crystal	space group	case	method	remark	volume [Å³/atom]	measured
C4H3N3	Pc	-	LDA	-	10	volume 10.74 Å³/atom (158 K, diffraction)
Cu5Ir	Cmmm	-	PET-OMat-S (machine-learned potential)	-	12	-
CoAgCu3	R3m	biaxial ε∥ = -2%, (0001) plane	PBEsol	-	12	-
CoPd4NiSn2	Amm2	-	MACE-MPA-0 (machine-learned potential)	-	15	-
Ta3TiC2Pb2	P3m1	-	rMS-RPBEl	-	16	-
Al2CO	R-3m	-	MACE-MPA-0 (machine-learned potential)	-	10	-
MgCdBe2Se4	P3m1	-	r2SCAN	-	22	-
C3S8	P-1	at 4.5 GPa	LDA	-	16	C3S8 (P-1) at ambient pressure: volume 20.98 Å³/atom (diffraction)
Cu2ZnGeS3Te	P1	at 2 GPa	PBEsol	-	20	-
La4BiAs2Te	P2/m	-	r2SCAN+SOC	-	32	-
Ti3Co4Cu	R-3m	-	PBEsol	-	12	-
WCo	Pmma	-	vdW-DF3-opt1	-	13	-
AgNi2IO6	R3	-	PET-OMat-S (machine-learned potential)	not the ground state	12	-
W2O5	C2/c	biaxial ε∥ = -3%, (001) plane	AM05	-	11	-
α-NbPt3	-	biaxial ε∥ = +0.5%, (001) plane	PBEsol	-	15	unstrained NbPt3 (P21/m): volume 15.35 Å³/atom (diffraction)
Ba6MgPbO2	Fm-3m	+2% biaxial strain in the (001) plane	PBEsol	-	33	-